{"compound": "WV₄", "space_group": "R3̄m, #166", "system": "at p = 3 GPa", "method": "TM", "density of states within about 0.2 eV of the Fermi level [states/eV per atom]": 1.413}
{"compound": "Cs2MnF6", "space_group": "P-3m1", "method": "r2SCAN", "onset of strong absorption (10 per μm) [eV]": 4.692, "reflectance at 589 nm [%]": 6.660, "refractive index at 589 nm": 1.696, "extinction coefficient at 589 nm": 0.000, "refractive index at 193 nm": 1.530, "extinction coefficient at 193 nm": 1.631}
{"compound": "TlF", "space_group": "Cmcm, #63", "method": "HSE06", "remark": "doubtful: it includes the strain energy of another functional's geometry", "energy relative to the Pbcm structure [meV/atom]": 5.850}
{"compound": "AlFe₃Mo₂", "space_group": "P4/mmm, #123", "method": "PET-OMat-S (machine-learned potential)", "energy of formation [eV/atom]": -0.06}
{"compound": "Sc2CF2", "space_group": "R-3m", "system": "+1.5% shear strain between [11-20] and [0001]", "method": "SevenNet-0+D3(BJ) (machine-learned potential)", "energy relative to the unstrained cell [meV/atom]": 0.462, "shear stress [GPa]": 0.755}
{"compound": "ordered Si₀.₇₅Ge₀.₂₅C", "space_group": "Cm, #8", "system": "Cm atomic arrangement with 38% mixed pairs", "method": "PBEsol", "energy of formation [eV/atom]": -0.11}
{"compound": "Pt₃Rh₃IrFe₂", "space_group": "Cm, #8", "system": "+1.5% (010) biaxial strain", "method": "SevenNet-l3i5 (machine-learned potential)", "remark": "not the ground state", "energy relative to the unstrained cell [meV/atom]": 3.522, "mean in-plane stress, positive in tension [GPa]": 2.587}
{"compound": "Cr₂U", "space_group": "Fd3̄m, #227", "method": "PBEsol", "remark": "without LO-TO splitting", "top optical phonon [cm-1]": 394}
{"compound": "B2 TiRu", "space_group": "Pm-3m", "system": "-0.5% uniaxial strain along [111]", "method": "SCAN+rVV10", "density of states within about 0.2 eV of the Fermi level [states/eV per atom]": 0.217, "mean Fermi velocity [10⁵ m/s]": 7.035, "energy relative to the unstrained cell [meV/atom]": 0.197, "uniaxial stress, positive in tension [GPa]": -1.282}
{"compound": "Pd8Sn2Bi", "space_group": "C2/m", "system": "+0.8% uniaxial strain along [100]", "method": "PBEsol", "density of states within about 0.4 eV of the Fermi level [states/eV per atom]": 0.472, "energy relative to the unstrained cell [meV/atom]": 0.240, "uniaxial stress, positive in tension [GPa]": 0.646}
{"compound": "SrPb2Br6", "space_group": "R-3m", "method": "rVV10", "bulk modulus [GPa]": 18}
{"compound": "AgCuLi₆Fe₂", "space_group": "Cm, #8", "method": "r2SCAN", "energy of formation [eV/atom]": 0.13}
{"compound": "AgCoLa₂Mg", "space_group": "P4/mmm, #123", "method": "MACE-MPA-0 (machine-learned potential)", "energy of formation [eV/atom]": -0.11}
{"compound": "ZnCaPbS₃", "space_group": "Cmcm, #63", "method": "r2SCAN", "volume [Å³/atom]": 23.4}
{"compound": "Pt₂NiCo", "space_group": "Pmm2, #25", "method": "PBEsol", "volume [Å³/atom]": 12.9}
{"compound": "Ni₄CoHf", "space_group": "F4̄3m, #216", "method": "r2SCAN", "density of states within about 0.2 eV of the Fermi level [states/eV per atom]": 0.633, "spin polarisation near the Fermi level [%]": -42.12, "largest spin moment on one atom [μB]": 1.802}
{"compound": "Ag₂LiPS₄", "space_group": "I4̄2m, #121", "method": "HSE06@PBE", "computed smallest direct gap [eV]": 2.947}
{"compound": "Al₂CuIr", "space_group": "Cmme, #67", "system": "ε = -2.4% along [010], all other strain components zero", "method": "PBEsol", "density of states within about 0.2 eV of the Fermi level [states/eV per atom]": 0.086, "energy relative to the unstrained cell [meV/atom]": 8.771, "uniaxial stress, positive in tension [GPa]": -9.055}
{"compound": "Lu₂CN₂O₂", "space_group": "P3̄m1, #164", "method": "SCAN0", "computed band gap [eV]": 6.01}
{"compound": "TiMo2S8", "space_group": "P-3m1", "method": "GFN1-xTB (tight binding)", "computed smallest direct gap [eV]": 0.626}
{"compound": "NiRuW₂", "space_group": "P4/mmm, #123", "method": "r2SCAN", "volume [Å³/atom]": 13.9}
{"compound": "RuNb₇", "space_group": "Im3̄m, #229", "method": "PBEsol", "volume [Å³/atom]": 16.8}
{"compound": "CoI₃", "space_group": "C2/m, #12", "system": "+1.6% axial strain in the [010] direction", "method": "LDA", "hole mass (harmonic mean over directions) [m_e]": 1.325, "energy relative to the unstrained cell [meV/atom]": 1.498, "uniaxial stress, positive in tension [GPa]": 1.081}
{"compound": "C₁₀H₉NO₂", "space_group": "P2₁, #4", "system": "at p = 1 GPa", "experiment": "C10H9NO2 (P21) at ambient pressure: volume = 9.85 Å³/atom (294 K, diffraction)", "method": "PET-OMAD-S+D3(BJ) (machine-learned potential)", "volume [Å³/atom]": 8.6}
{"compound": "ordered YIn₀.₅Al₀.₅N₂", "space_group": "C2/m, #12", "method": "PBEsol", "hole mass (harmonic mean over directions) [m_e]": 0.697, "shear modulus (Hill average) [GPa]": 89.69, "Young's modulus (Hill average) [GPa]": 231.1, "Poisson's ratio (Hill average)": 0.288, "longitudinal speed of sound in a polycrystal [km/s]": 6.912}
{"compound": "K2LiAg3V2O8", "space_group": "P-4", "system": "-2% biaxial strain in the (001) plane", "method": "PBEsol", "energy relative to the unstrained cell [meV/atom]": 1.654, "mean in-plane stress, positive in tension [GPa]": -0.937}
{"compound": "AlSeCl", "space_group": "Pmmn, #59", "system": "at p = 1 GPa", "experiment": "AlSeCl (monoclinic, P21/m) at ambient pressure: density = 2.43 g/cm³", "method": "HSE06+D3", "lattice constant a [Å]": 3.455, "lattice constant b [Å]": 5.116, "lattice constant c [Å]": 7.159, "density [g/cm³]": 3.712, "mean distance to the nearest neighbour [Å]": 2.391, "shortest distance from Cl to its first shell of neighbours [Å]": 2.349}
{"compound": "MnNaKH₆", "space_group": "P4/nmm, #129", "method": "HSE06+SOC", "remark": "doubtful: it includes the strain energy of another functional's geometry", "energy relative to the F-43m order [meV/atom]": -9.369}
{"compound": "AlMg₂", "space_group": "C2/c, #15", "method": "EAM (force field)", "shear modulus (Hill average) [GPa]": 22.16, "Young's modulus (Hill average) [GPa]": 57.25, "Poisson's ratio (Hill average)": 0.292, "longitudinal speed of sound in a polycrystal [km/s]": 6.178, "transverse speed of sound in a polycrystal [km/s]": 3.351, "elastic Debye temperature [K]": 402.2}
{"compound": "CdBeSe₂", "space_group": "I4̄2d, #122", "method": "HSE06", "elastic constant C33 [GPa]": 80.56, "elastic constant C44 [GPa]": 40.36, "Poisson's ratio (Hill average)": 0.292, "longitudinal speed of sound in a polycrystal [km/s]": 4.476, "transverse speed of sound in a polycrystal [km/s]": 2.427, "elastic Debye temperature [K]": 287.3}
{"compound": "LaYIn2O6", "space_group": "P4/mmm", "method": "HSE06", "computed smallest direct gap [eV]": 4.113}
{"compound": "Zn₂CuCdSe₄", "space_group": "I4̄2m, #121", "system": "at the lattice parameters of MgCuZn₂Se₄", "method": "HSE06", "computed band gap [eV]": 0.00}